1. MgSn5O6 (Pmm2): SevenNet-l3i5+D3(BJ) (machine-learned potential) (remark: without LO-TO splitting) highest zone-center phonon 556 cm⁻¹
2. kesterite-type CZTS, neutral tin monovacancy, supercell size: 32 atoms, reference: pure elements: PET-MAD-S 1.6 (machine-learned potential) formation energy 3.51 eV
3. (001)-oriented CoIr surface (C2/m, #12), t_film = 4.3 Å: GGA-PBEsol density of states within about 0.2 eV of the Fermi level 1.431 states/eV per atom, largest spin moment on one atom 1.657 μB
4. (100)-oriented laurionite-type HPbOBr surface, t_film = 10.9 Å: HSE electron affinity 3.40 eV
5. SnGeSSe3, Al substituting for Ge in a sheet, 25% Al: LDA computed gap between filled and empty levels 0.000 eV
6. 3R-Nb2CS2: optB88-vdW density of states within about 0.2 eV of the Fermi level 0.298 states/eV per atom
7. α-SnSe (Pnma), sheet, 1 layer: LDA (remark: doubtful: the k-points may have missed a band edge, or a crossing of bands) computed band gap 0.98 eV; vs experiment: SnSe (alpha phase, Pnma): band gap 1.4 eV (few layers, film, 6 layers, 4.2 K, scanning tunneling spectroscopy)
8. Zn2FeNb (P4/mmm, #123): GGA-PBE computed band gap 0.00 eV
9. (100)-oriented NiPtGe2 surface (Pmn21, #31), t_film = 3.7 Å: GGA-PBE surface energy 0.89 J/m²
10. Sn2GeSi9 (Cm, #8): GGA-PBEsol volume 22.4 Å³ per atom
11. (11-20)-oriented Ga4CdAs4S surface (R3m, #160), t_film = 4.0 Å: PET-OMat-S (machine-learned potential) surface energy 0.40 J/m²
12. MgZnO2 (P3m1), (11-20) surface, 4.9 Å film: PBE0@PBE computed band gap 4.64 eV; vs experiment: Mg0.5Zn0.5O (alloy): band gap 4.5 eV (film, metastable solid solution)